Computed values

hafnium disulfide (HfS₂), atomically thin sheet by HSE06 => calculated VBM–CBM gap 2.13 eV
Sc₃AlN₄ (P-43m), +1.5% uniaxial strain along [110], other dimensions held by PBEsol => calculated VBM–CBM gap 2.41 eV
barium stannate (BaSnO₃) (P6₃/mmc), on the lattice of BaTiO3 by PBEsol => calculated VBM–CBM gap 3.29 eV [experimental value: unstrained BaSnO3 (perovskite, Pm-3m): band gap 3.1 eV]
Ru₄Pb₃Si (R3), on the lattice of Ru4Ge3Si by PBEsol => calculated VBM–CBM gap 0.00 eV
zincblende aluminum phosphide by GW (G0W0 from PBE) => calculated VBM–CBM gap 2.36 eV [experimental value: band gap 2.5 eV (sphalerite, 298 K)]
GaAl3B2N6 (P3m1), at 4 GPa by HSE06@PBE => calculated VBM–CBM gap 5.14 eV
zinc chloride (ZnCl₂) (P4₂/mnm) by GLLB-SC => calculated VBM–CBM gap 5.09 eV
HfCoGa₅ (P4/mmm) by PW91 => calculated VBM–CBM gap 0.00 eV
AlB₄N₅ (R3m) by LDA => calculated VBM–CBM gap 2.73 eV
iron palladium (FePd) (Pm-3m) by PBEsol (remark: not the ground state) => calculated VBM–CBM gap 0.00 eV
Pb3Si (P63mc) by PBE => calculated VBM–CBM gap 0.00 eV
ferroelectric LiNbO3 (R3c) by r2SCAN => calculated VBM–CBM gap 3.94 eV [experimental value: band gap 4.0 eV (trigonal)]
NbMo₃S₈ (Pmm2), +4.5% uniaxial strain along [001], other dimensions held by GFN1-xTB (tight binding) (remark: doubtful: it relaxed to a cell whose proportions differ from the given one's by over 8%) => calculated VBM–CBM gap 0.00 eV
wurtzite lithium fluoride, +1% biaxial strain in the (11-20) plane by GW (G0W0 from PBE) => calculated VBM–CBM gap 11.98 eV [experimental value: unstrained LiF (Fm-3m): band gap 13.7 eV (single crystal, optical absorption)]
In₃AlGa₂Se₆, atomically thin sheet, +1.2% biaxial strain in its plane by GLLB-SC => calculated VBM–CBM gap 2.79 eV
Cs₂PdI₂F₄ (C2/m), +2.4% biaxial strain in the (010) plane, other dimensions held by HSE06@PBE => calculated VBM–CBM gap 1.53 eV
indium monoselenide (InSe), atomically thin sheet by r2SCAN+D4 => calculated VBM–CBM gap 2.02 eV
4H-silicon carbide (P6₃mc) by LDA => calculated VBM–CBM gap 2.18 eV [experimental value: band gap 3.26 eV (4H polytype)]
Ag₃NiAl₄ (R3) by PBE => calculated VBM–CBM gap 0.00 eV
ruthenium(IV) oxide (RuO₂) (I4₁/amd) by HSE06 => calculated VBM–CBM gap 0.00 eV [experimental value: RuO2 (phase not stated): band gap 0 eV (metallic, no gap)]
SnCd4STe4 (R3m), on the lattice of SnGe4STe4 by rev-vdW-DF2 => calculated VBM–CBM gap 0.00 eV
In4O4TeSe (Cmmm) by r2SCAN => calculated VBM–CBM gap 0.00 eV
CaPbSn₂O₆ (P4/mmm), on the lattice of CaPbTi2O6 by r2SCAN => calculated VBM–CBM gap 4.18 eV
SnLa₂TiO₆ (R-3), on the lattice of ZnLa2TiO6 by r2SCAN => calculated VBM–CBM gap 0.00 eV
Ga₃AlN₄ (Pm), at 20 GPa by GLLB-SC => calculated VBM–CBM gap 4.74 eV [experimental value: Ga3AlN4 (alloy, P63mc): band gap 3.95 eV (film, 106 nm, 300 K, spectroscopic ellipsometry)]
ScAlN₂O₈ (C2), on the lattice of GaAlN2O8 by B3LYP => calculated VBM–CBM gap 6.17 eV
Al2GaBNAs3 (Amm2) by PBEsol => calculated VBM–CBM gap 0.00 eV
TaMoN (P3m1) by revPBE => calculated VBM–CBM gap 0.00 eV
SnSSe (C2/m), +1% uniaxial strain along [010], other dimensions held by PBE0@PBE => calculated VBM–CBM gap 2.00 eV [experimental value: SnSSe (alloy, P-3m1): band gap 1.59 eV (nanostructure, diffuse reflectance)]
Mn2FeTe3 (R-3c), at 2 GPa by revPBE => calculated VBM–CBM gap 0.00 eV
B3 zinc oxide by r2SCAN => calculated VBM–CBM gap 1.12 eV [experimental value: band gap 3.27 eV (zinc blende)]
half-Heusler TiPtGe (F-43m), -0.8% biaxial strain in the (001) plane by PBE => calculated VBM–CBM gap 0.87 eV